Calculated properties

At the r²SCAN level, YCl3 (yttrium(III) chloride) [P6_3/m] (uniaxial strain ε = -1.6% along [0001]) shows a cell parameter a of 7.599 Å, a unit-cell edge length c of 3.892 Å, a density of 3.332 g/cm³, an average nearest-neighbor distance of 2.747 Å, a shortest center-to-vertex distance in the Y coordination polyhedron of 2.747 Å and a longest Y–neighbour distance in the first coordination sphere of 3.056 Å. Experiment gives unstrained YCl3 (C2/m) a density of 2.67 g/cm³.
At the GGA-PBE level, Ca6TbFe4Sb13 [P4/m] shows a cell parameter a of 11.37 Å and a unit-cell edge length c of 4.570 Å.
At the LDA level, Ta3VO10 [Pm] (ε_biax = +1.2% in the (001) plane) shows a cell parameter a of 3.894 Å, a lattice parameter b of 3.798 Å, a unit-cell edge length c of 12.47 Å, a density of 6.786 g/cm³, an average nearest-neighbor distance of 1.836 Å and a shortest center-to-vertex distance in the Ta coordination polyhedron of 1.832 Å.
According to GGA-PBEsol, BaZrPb2O7 [Imma] has a cell parameter a of 7.439 Å, a lattice parameter b of 7.690 Å, a unit-cell edge length c of 11.15 Å, a density of 7.862 g/cm³ and an average nearest-neighbor distance of 2.193 Å.
According to r2SCAN+D3(BJ), Lu2Bi2AsCl [P3m1] (under 2 GPa) has a cell parameter a of 3.788 Å, a unit-cell edge length c of 25.80 Å, a density of 9.098 g/cm³, an average nearest-neighbor distance of 2.910 Å, a shortest center-to-vertex distance in the Bi coordination polyhedron of 2.807 Å and a longest Bi–neighbour distance in the first coordination sphere of 3.788 Å.
According to GGA-PBEsol, RuIr2NbO8 [Cmm2] has a cell parameter a of 6.443 Å, a lattice parameter b of 6.563 Å, a unit-cell edge length c of 6.166 Å, a density of 8.998 g/cm³, an average nearest-neighbor distance of 1.969 Å and a shortest center-to-vertex distance in the Ir coordination polyhedron of 1.967 Å.
According to GGA-PBE, ordered Hf0.5Zr0.25Ti0.25N [Cm] (ε_biax = -1.6% in the (001) plane) has a cell parameter a of 10.36 Å, a lattice parameter b of 3.130 Å, a unit-cell edge length c of 5.583 Å, a density of 10.29 g/cm³, an average nearest-neighbor distance of 2.203 Å and a shortest center-to-vertex distance in the Zr coordination polyhedron of 2.234 Å.
According to GGA-PBE, CePtSi2 [Cmcm] (ε_biax = +0.5% in the (100) plane) has a cell parameter a of 4.252 Å, a lattice parameter b of 16.81 Å, a unit-cell edge length c of 4.267 Å, a density of 8.523 g/cm³, an average nearest-neighbor distance of 2.607 Å and a shortest center-to-vertex distance in the Si coordination polyhedron of 2.422 Å. In experiments on CePtSi2 (Cmcm), a = 4.288, b = 16.718, c = 4.238 Å (diffraction, on the paper's own axes).
According to GGA-PBEsol, ordered Na0.5Li0.5VSe2 [P2/m] (uniaxial strain ε = -0.75% along [001]) has a cell parameter a of 6.473 Å, a lattice parameter b of 3.613 Å, a unit-cell edge length c of 6.555 Å, a density of 4.849 g/cm³, an average nearest-neighbor distance of 2.603 Å and a shortest center-to-vertex distance in the V coordination polyhedron of 2.516 Å.
At the GGA-PBEsol level, Sn5SSe2Te2 [Imm2] shows a cell parameter a of 4.266 Å, a lattice parameter b of 6.075 Å, a unit-cell edge length c of 21.37 Å, a density of 6.229 g/cm³, an average nearest-neighbor distance of 2.960 Å and a shortest center-to-vertex distance in the S coordination polyhedron of 2.884 Å.
At the GGA-PBEsol level, delafossite PtCoO2 shows a cell parameter a of 2.808 Å, a unit-cell edge length c of 17.74 Å, a density of 11.76 g/cm³ and an average nearest-neighbor distance of 1.913 Å. Experiment gives PtCoO2 (R-3m) a = 2.82, c = 17.8 Å (delafossite).
According to r²SCAN, ordered Cd0.4Zn0.6S0.6Se0.4 [R3m] (uniaxial strain ε = -1.5% along [0001]) has a cell parameter a of 4.037 Å, a unit-cell edge length c of 48.86 Å, a density of 4.877 g/cm³, an average nearest-neighbor distance of 2.383 Å, a shortest center-to-vertex distance in the Cd coordination polyhedron of 2.508 Å and a longest Cd–neighbour distance in the first coordination sphere of 2.628 Å.
At the r²SCAN level, hexagonal tantalum disilicide shows a cell parameter a of 4.783 Å, a unit-cell edge length c of 6.555 Å, a density of 9.094 g/cm³, an average nearest-neighbor distance of 2.567 Å, a shortest center-to-vertex distance in the Ta coordination polyhedron of 2.604 Å and a longest Ta–neighbour distance in the first coordination sphere of 2.832 Å. Measurements on it find a = 4.773, c = 6.552 Å (CrSi2 type) and a density of 9.14 g/cm³ (hexagonal, theoretical density).
At the GGA-PBEsol level, MnCoP [Pnma] shows a cell parameter a of 5.773 Å, a lattice parameter b of 3.413 Å, a unit-cell edge length c of 6.596 Å, a density of 7.402 g/cm³ and an average nearest-neighbor distance of 2.230 Å. Measurements on it find a = 5.937, b = 3.5, c = 6.716 Å (diffraction, on the paper's own axes).
At the r²SCAN level, WMoIrPt [Pmm2] shows a cell parameter a of 2.757 Å, a lattice parameter b of 4.468 Å, a unit-cell edge length c of 4.880 Å, a density of 18.43 g/cm³ and an average nearest-neighbor distance of 2.741 Å.
According to GGA-PBE, FeCoB2 [Amm2] has a cell parameter a of 3.002 Å, a lattice parameter b of 2.869 Å, a unit-cell edge length c of 7.310 Å, a density of 7.194 g/cm³ and an average nearest-neighbor distance of 1.967 Å.
According to r2SCAN+D3(BJ), ordered SnS0.5Se1.5 [P3m1] has a cell parameter a of 3.784 Å, a unit-cell edge length c of 24.61 Å, a density of 5.510 g/cm³ and an average nearest-neighbor distance of 2.670 Å.
At the r²SCAN level, Ti2CuAl3 [Cm] (ε_biax = +1.5% in the (010) plane) shows a cell parameter a of 9.175 Å, a lattice parameter b of 3.766 Å, a unit-cell edge length c of 5.681 Å, a density of 4.345 g/cm³, an average nearest-neighbor distance of 2.684 Å and a shortest center-to-vertex distance in the Ti coordination polyhedron of 2.697 Å.
At the GGA-PBEsol level, ordered CoPdSi0.5Ge0.5 [P3m1] (uniaxial strain ε = -2.25% along [0001]) shows a cell parameter a of 4.035 Å, a unit-cell edge length c of 5.375 Å, a density of 9.452 g/cm³, an average nearest-neighbor distance of 2.393 Å, a shortest center-to-vertex distance in the Si coordination polyhedron of 2.331 Å and a longest Si–neighbour distance in the first coordination sphere of 2.331 Å.
At the GGA-PBEsol level, Ag2CuAl [P4/mmm] (under 16 GPa) shows a cell parameter a of 3.869 Å, a unit-cell edge length c of 3.599 Å, a density of 9.443 g/cm³ and an average nearest-neighbor distance of 2.642 Å.
According to PBE+U, Cr2Sb2Al2O9 [Pbam] has a cell parameter a of 8.046 Å, a lattice parameter b of 8.175 Å and a unit-cell edge length c of 5.893 Å.
At the GGA-PBEsol level, HfZrC2 [R-3m] (+1% biaxial strain in the (0001) plane) shows a cell parameter a of 3.312 Å, a unit-cell edge length c of 15.97 Å, a density of 9.640 g/cm³, an average nearest-neighbor distance of 2.325 Å, a shortest center-to-vertex distance in the C coordination polyhedron of 2.320 Å and a longest C–neighbour distance in the first coordination sphere of 2.341 Å.
According to GGA-PBE, InGa5N6 [Cm] (ε_biax = +2% in the (001) plane) has a cell parameter a of 12.36 Å, a lattice parameter b of 3.338 Å, a unit-cell edge length c of 7.695 Å, a density of 5.941 g/cm³, an average nearest-neighbor distance of 1.991 Å and a shortest center-to-vertex distance in the N coordination polyhedron of 1.943 Å.
According to GGA-PBEsol, ordered PbZr0.5Hf0.5O3 [Pmm2] has a cell parameter a of 4.107 Å, a lattice parameter b of 8.219 Å, a unit-cell edge length c of 4.210 Å, a density of 9.114 g/cm³, an average nearest-neighbor distance of 2.131 Å and a minimum distance from Pb to any other atom of 2.559 Å.
According to GGA-PBEsol, ordered CdS0.25Se0.5Te0.25 [P3m1] (ε_biax = +1% in the (0001) plane) has a cell parameter a of 4.374 Å, a unit-cell edge length c of 14.03 Å, a density of 5.480 g/cm³, an average nearest-neighbor distance of 2.626 Å, a shortest center-to-vertex distance in the Se coordination polyhedron of 2.634 Å and a longest Se–neighbour distance in the first coordination sphere of 2.656 Å.
At the GGA-PBE level, CoCu [R-3m] shows a cell parameter a of 2.496 Å, a unit-cell edge length c of 12.72 Å, a density of 8.890 g/cm³, an average nearest-neighbor distance of 2.496 Å, a shortest center-to-vertex distance in the Co coordination polyhedron of 2.496 Å and a longest Co–neighbour distance in the first coordination sphere of 2.563 Å.
According to GGA-PBEsol, Ta2O5 (tantalum(V) oxide) [Pmmn] (uniaxial strain ε = +0.75% along [010]) has a cell parameter a of 3.829 Å, a lattice parameter b of 13.11 Å, a unit-cell edge length c of 3.866 Å, a density of 7.560 g/cm³, an average nearest-neighbor distance of 1.935 Å and a shortest center-to-vertex distance in the Ta coordination polyhedron of 1.909 Å. As measured, unstrained Ta2O5 (phase not stated) has a density of 8.02 g/cm³.
At the GGA-PBEsol level, ordered Sn0.25Si0.75C [P3m1] (ε_biax = +2% in the (0001) plane) shows a cell parameter a of 3.263 Å, a unit-cell edge length c of 10.48 Å, a density of 4.313 g/cm³, an average nearest-neighbor distance of 1.916 Å, a shortest center-to-vertex distance in the Sn coordination polyhedron of 2.076 Å and a longest Sn–neighbour distance in the first coordination sphere of 2.199 Å.
According to rev-vdW-DF2, Ge2SbGaTe5 [P3m1] (ε_biax = +3% in the (0001) plane) has a cell parameter a of 4.320 Å, a unit-cell edge length c of 16.15 Å, a density of 6.201 g/cm³, an average nearest-neighbor distance of 2.959 Å, a shortest center-to-vertex distance in the Sb coordination polyhedron of 3.026 Å and a longest Sb–neighbour distance in the first coordination sphere of 3.216 Å.
At the GGA-PBE level, CoPdF4 [Cmmm] (ε_biax = +0.5% in the (001) plane) shows a cell parameter a of 7.017 Å, a lattice parameter b of 7.066 Å, a unit-cell edge length c of 3.224 Å, a density of 5.014 g/cm³, an average nearest-neighbor distance of 2.023 Å and a shortest center-to-vertex distance in the F coordination polyhedron of 1.920 Å.
According to GGA-PBE, In3AlP2As2 [R3m] has a cell parameter a of 4.212 Å, a unit-cell edge length c of 41.30 Å, a density of 4.578 g/cm³, an average nearest-neighbor distance of 2.547 Å, a shortest center-to-vertex distance in the In coordination polyhedron of 2.572 Å and a longest In–neighbour distance in the first coordination sphere of 2.684 Å.
At the r²SCAN level, ellisite (Tl3AsS3) [R3m] shows a cell parameter a of 9.706 Å, a unit-cell edge length c of 7.113 Å, a density of 6.733 g/cm³ and an average nearest-neighbor distance of 2.596 Å. In the lab, it shows a = 9.571, c = 6.989 Å (single crystal, single-crystal diffraction) and a density of 7.1 g/cm³ (ellisite, synthetic).